DFT results

Crystal & Symmetry & System & Theory & Remark & Result & experiment \\
\hline
ordered Zr$_{0.5}$Hf$_{0.5}$O$_2$ & P$\bar{4}$m2, #115 & - & GGA-PBEsol & - & crystallographic density D$_x$ 8.433 g cm⁻³; mean NN distance 2.062 Å; a-axis length 3.568 Å; c-axis length 5.163 Å; average of the 4 shortest interatomic distances from the Hf site 2.057 Å & - \\
Cd2SeTe & Cm & +2% biaxial strain in the (001) plane & GGA-PBEsol & - & CBM effective mass 0.04 mₑ & - \\
In$_2$AlSb$_3$ & I$\bar{4}$m2, #119 & - & DFT-LDA & - & crystallographic density D$_x$ 5.475 g cm⁻³; mean NN distance 2.714 Å; a-axis length 4.464 Å; c-axis length 18.93 Å; average of the 4 shortest interatomic distances from the Al site 2.662 Å & - \\
ordered Ba$_{0.5}$Sr$_{0.5}$RuO$_3$ & Imm2, #44 & under uniaxial strain of +1.5% in the [010] direction & GGA-PBEsol & - & V/N 12.4 Å^3/atom & - \\
MnFePtNi & Pmmm, #47 & - & GGA-PBE & without LO-TO splitting & highest Γ-point phonon frequency 267 cm-1 & - \\
PtPdSe2S2 & P21/c & +1.6% biaxial strain in the (001) plane & GGA-PBE & doubtful: it relaxed to a cell whose proportions differ from the given one's by over 8% & CBM effective mass 0.93 mₑ & - \\
SrPbTi$_2$O$_6$ & P4/mmm, #123 & (001) biaxial strain, ε = +0.75% & mBJ & doubtful & direction-averaged hole mass m$_h$ (harmonic mean) 1.688 mₑ & - \\
Ti$_3$MoAl$_8$ & Imm2, #44 & (001) biaxial strain, ε = -3% & MACE-MPA-0 (machine-learned potential) & - & energy difference ΔE with respect to the unstrained lattice 20.44 meV atom⁻¹; average in-plane stress (tensile positive) -7.488 GPa & - \\
Zr$_3$Mo$_3$Bi$_2$ & R32, #155 & -3% equibiaxial strain in (0001), other strain components zero & GGA-PBE & - & calculated bandgap 0.00 eV & - \\
Ba$_2$InTaO$_6$ & Fm$\bar{3}$m, #225 & - & GGA-PBEsol & - & V/N 14.2 Å^3/atom & - \\
PtNiS$_2$ & Pmmm, #47 & (001) biaxial strain, ε = +1.5% & GGA-PBEsol & - & V/N 17.0 Å^3/atom & - \\
4H-Ge & P6$_3$/mmc, #194 & - & GGA-PBEsol & without LO-TO splitting & highest Γ-point phonon frequency 286 cm-1 & Ge (Fd-3m): highest zone-centre phonon 300 cm⁻¹ (at room temperature, by Raman spectroscopy, on intrinsic Ge) \\
Fe$_5$Pt$_2$Ni$_3$ & P2/m, #10 & at 12 GPa & GGA-PBE & - & density of electronic states g(E) within roughly 0.2 eV on either side of the Fermi level 0.628 states/eV per atom; spin polarization around the Fermi energy -26.68 %; maximum local spin moment 2.595 μB & - \\
SnCl4 & P2/c & - & PBE+D3(BJ) & - & CBM effective mass 0.76 mₑ & - \\
Sr$_2$HfMnO$_6$ & P4/mmm, #123 & - & r2SCAN meta-GGA & not the ground state & maximum local spin moment 2.842 μB & - \\
ScPb$_2$BiO$_6$ & Imm2, #44 & fixed ScPb$_2$SbO$_6$ cell & GGA-PBE & - & mean NN distance 2.102 Å; average of the 6 shortest interatomic distances from the Bi site 2.074 Å & - \\
thiogallate-type CdAl$_2$S$_4$ & - & (110) biaxial strain, ε = +2.4% & GGA-PBEsol & - & energy difference ΔE with respect to the unstrained lattice 6.155 meV atom⁻¹; average in-plane stress (tensile positive) 1.939 GPa & - \\
ordered Ge$_{0.9375}$Si$_{0.0625}$ & P3m1, #156 & (0001) biaxial strain, ε = -2.4% & GFN1-xTB (tight binding) & - & V/N 23.5 Å^3/atom & - \\
Pd$_3$In$_3$Sn$_2$ & R3m, #160 & - & GGA-PBE & - & formation energy -0.24 eV per atom & - \\
Sr$_2$SbNbO$_6$ & P4/mmm, #123 & - & GGA-PBE & - & formation energy -2.33 eV per atom & - \\
Ga$_5$AlP$_3$As$_3$ & Pm, #6 & - & PBE0@PBE & - & calculated E$_g$ (direct) 2.427 eV & - \\
Pt₃TeSSe₄ & - & two-dimensional (2D) nanosheet, uniaxial strain ε_xx = +1.6%, x ∥ shortest lattice vector & SCAN & doubtful & valence band maximum below the vacuum level 6.01 eV & - \\
Ag3In & P-6m2 & - & r2SCAN meta-GGA & - & density of electronic states g(E) within roughly 0.2 eV on either side of the Fermi level 0.240 states/eV per atom; average electron speed at the Fermi level 11.89 10⁵ m/s; Hill-averaged shear modulus G$_H$ 22.61 GPa; Hill Young's modulus E$_H$ 62.28 GPa; c$_{11}$ 105.6 GPa; c$_{12}$ 73.34 GPa & Ag3In (alloy, P63/mmc): Young's modulus 82.3 GPa (303 K, nanoindentation) \\
SrC$_2$N$_2$S$_2$ & C2/c, #15 & -3% equibiaxial strain in (001), other strain components zero & r2SCAN meta-GGA & doubtful & CBM effective mass 1.40 mₑ & - \\
W$_2$Mo$_5$ & C2/m, #12 & under uniaxial strain of -1% in the [001] direction & optB88-vdW & - & density of electronic states g(E) within roughly 0.2 eV on either side of the Fermi level 0.579 states/eV per atom & - \\
BiSbO$_2$Te$_2$ & Cmmm, #65 & - & GGA-PBE & - & longest O bond length in the first coordination shell 2.302 Å & - \\
TiSiO$_4$ & Cmmm, #65 & - & MACE-MPA-0+D3(BJ) (machine-learned potential) & without LO-TO splitting & highest Γ-point phonon frequency 853 cm-1 & - \\
Sc$_5$GaN$_6$ & P2/m, #10 & - & optB88-vdW & doubtful: it includes the strain energy of another functional's geometry & formation energy -1.89 eV per atom & - \\
AgCd$_2$AlTe$_4$ & P1, #1 & - & GGA-PBEsol & - & formation energy -0.31 eV per atom & - \\
GaBP$_2$ & P$\bar{4}$m2, #115 & at 20 GPa & SCAN & - & V/N 13.6 Å^3/atom & - \\
MoRu3 & P-6m2 & - & GGA-PBE & - & density of electronic states g(E) within roughly 0.2 eV on either side of the Fermi level 0.979 states/eV per atom; average electron speed at the Fermi level 4.655 10⁵ m/s & - \\
hexagonal CdS & - & (0001) biaxial strain, ε = -0.8% & Stillinger-Weber (force field) & without LO-TO splitting & highest Γ-point phonon frequency 387 cm-1 & CdS (F-43m): highest zone-centre phonon 246 cm⁻¹ (film, 4.1 nm, 100 K, in situ resonant Raman) \\